DFT results

Q: What does GGA-PBEsol give for a Bi_Se center (site 3 of 5) in TeSe5 in P1 (1 in 25)?
A: The substitutional energy is -0.18 eV.

Q: What does r²SCAN give for a N_S center in rock-salt SrS in Fm-3m (1 in 27) (remark: doubtful)?
A: The highest spin moment of any atom is 0.874 μ_B.

Task: estimate the optB88-vdW result for a sheet of BN in Fmm2 (1 layer).
Answer: formation enthalpy -1.36 eV/atom

Task: estimate the BLYP result for Ti6CN5 in C2/m.
Answer: DOS within ~0.4 eV of EF 0.393 states/eV per atom

In experiments on PbCO3 (Pnma), the volume is 13.54 Å³/atom (diffraction).
Task: estimate the WC result for cerussite (PbCO3).
Answer: cell volume per atom 13.3 Å³ per atom

Task: estimate the PBE+D3(BJ) result for a two-dimensional crystal of BiVC2 in P3m1 (2 layers).
Answer: mean nearest-neighbour (NN) spacing 2.102 angstrom, thickness between the outermost atoms 20.46 angstrom and average interlayer distance d 11.84 angstrom

Q: What does SevenNet-l3i5 (machine-learned potential) give for a V_Ca^× center in CaCN2 in R-3m (32-atom cell, from the pure elements)?
A: The ΔEf is 6.43 eV.

Q: What does PBE0 give for a V_K^× center (10-fold site) in K4CdP2 in R-3m (28-atom cell) (remark: doubtful)?
A: The calculated largest energy gap near the Fermi level is 1.175 eV.

Q: What does GGA-PBEsol give for NiCu in Pm-3m?
A: The DOS within ~0.4 eV of EF is 0.993 states/eV per atom, the spin polarisation of the electronic states near the Fermi level is -26.92 % and the highest spin moment of any atom is 0.184 μ_B.

Q: What does GGA-PBE give for YInScAlN4 in P2/m (remark: doubtful: the cell and its end members may not have kept one structure)?
A: The ΔE_mix vs. P2/m Y2ScAlN4 and P2/m In2ScAlN4 is -32.51 meV per atom.

Q: What does rev-vdW-DF2 give for a two-dimensional crystal of InSe?
A: The ionisation energy is 6.20 eV.

Task: estimate the RPBE result for BaCaRu2O6 in Fm-3m.
Answer: magnetization M 0.33 μ_B/atom